Simulation summary

* Ca3WO6 in R-3: DD-RSH-CAM with spin-orbit coupling calculated band gap 6.38 eV; vs experiment: Ca3WO6 (P21/c): band gap 3.6 eV (powder, diffuse reflectance)
* KPbBiTeO6 in R-3: r2SCANh calculated band gap 3.93 eV
* InAlBr4 in Pnna: HSE06 calculated band gap 4.43 eV
* AlNbTe2I5 in C2/m: r2SCAN+rVV10 calculated band gap 0.80 eV
* Cs12HfSiTe2F16 in Cmmm: HSE06 calculated band gap 3.41 eV
* LiCu3Co6O12 in P-31m: r²SCAN calculated band gap 0.00 eV
* LaPbGe in Cmcm: r²SCAN calculated band gap 0.00 eV
* Bi2O(SeO3)(SeO4) in P-1: HSE06+D3 calculated band gap 4.15 eV
* alpha-Cs2MoO4 in Pnma: DD-r2SCANH with spin-orbit coupling calculated band gap 8.28 eV
* Sr2ZrTiN4 in P4/nmm: HSEsol calculated band gap 1.65 eV
* Re25Co3B12 in Pm: r²SCAN calculated band gap 0.00 eV
* K3Ca12Bi4Se3Br9 in R32: HSE06 calculated band gap 1.80 eV
* BiMg3Al5Te9 in P1: HSE06 calculated band gap 2.00 eV
* B4 MgSe: HSE06 calculated band gap 3.66 eV; vs experiment: MgSe (zinc blende, F-43m): band gap 4.05 eV (300 K)
* Na2Ra2BaHgAs2S2 in P-3m1: HSE06 calculated band gap 1.57 eV
* BaSc22C17 in P-1: r²SCAN calculated band gap 0.25 eV